First-principles data

Compound & Space group & System & experiment & Functional & Cell volume per atom [Å^3/atom] \\
\hline
trigonal AlScYN$_{3}$ & P3m1 & under uniaxial strain of +2% in the [0001] direction & - & DFT-LDA & 11 \\
monoclinic Tl$_{3}$La$_{3}$Se$_{2}$STe$_{3}$ & Cm & - & - & DFT-LDA & 32 \\
rhombohedral PbGe$_{3}$ & R3m & - & - & DFT (PBEsol) & 27 \\
Na3As-type lithium phosphide & - & pressurized to 12 GPa & Li3P (P63/mmc) at ambient pressure: volume = 14.63 Å³/atom (167 K, diffraction) & r2SCAN meta-GGA & 12 \\
tetragonal TiBaLi$_{2}$O$_{4}$ & I$\bar{4}$2m & under uniaxial strain of +1.5% in the [001] direction & - & DFT-LDA & 13 \\
PdNi2Ga & P4/mmm & -0.8% biaxial strain in the (110) plane & - & DFT (PBEsol) & 12 \\
trigonal PbCd$_{3}$STe$_{3}$ & P3m1 & - & - & r²SCAN+SOC & 35 \\
tetragonal SnCuRh$_{2}$ & P4/mmm & - & SnCuRh2 (Fm-3m): volume = 14.51 Å³/atom (diffraction) & DFT (PBEsol) & 14 \\
tetragonal SnSi$_{5}$ & I$\bar{4}$m2 & under uniaxial strain of -1.5% in the [001] direction & - & DFT (PBEsol) & 22 \\
hexagonal Al$_{3}$Mo$_{4}$ & P6/mmm & - & - & HSEsol & 14 \\
zinc-blende beryllium selenide & - & biaxial ε$_{∥}$ = -1.2%, (111) plane & - & HSE06 hybrid DFT & 17 \\
tetragonal Sc$_{2}$Ba$_{2}$O$_{5}$ & P4/mmm & - & - & r2SCAN meta-GGA & 16 \\
Ag2CuAsS4 & I-4 & - & - & DFT (PBEsol) & 20 \\
orthorhombic Pd$_{5}$Mg & Cmmm & biaxial ε$_{∥}$ = -1.2%, (001) plane & - & DFT (PBEsol) & 15 \\
monoclinic TiSi$_{4}$C$_{5}$ & Cm & - & - & DFT (PBEsol) & 11 \\
orthorhombic tellurium dioxide (TeO$_{2}$) & Pmc2$_{1}$ & - & TeO2 (P41212): volume = 14.66 Å³/atom (diffraction) & PET-MAD-S 1.6+D3(BJ) (machine-learned potential) & 15 \\
CaGaN & P4/mmm & - & CaGaN (P4/nmm): volume = 16.05 Å³/atom (diffraction) & r2SCAN meta-GGA & 16 \\
NaCl-type barium oxide & - & - & - & DFT (PBEsol) & 21 \\
Cd2Sn2As2BiSb & C2 & at 2 GPa & - & r2SCAN meta-GGA & 31 \\
AgCuHgSiS4 & I-4 & - & - & HSE06 hybrid DFT & 21 \\
orthorhombic NiYSi$_{2}$ & Amm2 & - & - & vdW-DF3-opt1 & 19 \\
trigonal Hf$_{2}$NaN$_{3}$ & P$\bar{3}$m1 & biaxial ε$_{∥}$ = +0.5%, (0001) plane & - & HSE06 hybrid DFT & 13 \\
monoclinic Al$_{2}$Si$_{2}$O$_{7}$ & C2/m & - & - & SevenNet-0 (machine-learned potential) & 10 \\
CuAl2 & Cmcm & - & CuAl2 (I4/mcm): volume = 14.96 Å³/atom (diffraction) & HSE06 hybrid DFT & 15 \\
monoclinic Sn$_{2}$Pb$_{3}$MgTe$_{6}$ & C2/m & - & - & PET-OMAD-S (machine-learned potential) & 31 \\
orthorhombic V$_{2}$HfO & Cmmm & - & - & MACE-MPA-0 (machine-learned potential) & 15 \\
monoclinic MgAs$_{2}$O$_{6}$ & C2/m & - & - & rMS-RPBEl & 13 \\
BaCaAg2As2 & P-3m1 & +1% biaxial strain in the (11-20) plane & - & LDA+SOC & 23 \\
SrAg2S2 & P-3m1 & - & - & r2SCAN meta-GGA & 22 \\
monoclinic Tl$_{2}$YScTe$_{3}$S & Pm & - & - & DFT (PBEsol) & 30 \\
monoclinic Y$_{6}$C$_{3}$Se$_{2}$S & C2/m & biaxial ε$_{∥}$ = +1.5%, (001) plane & - & r2SCAN meta-GGA & 20 \\
Ga3InNAs3 & Pmm2 & - & - & HSE06 hybrid DFT & 21 \\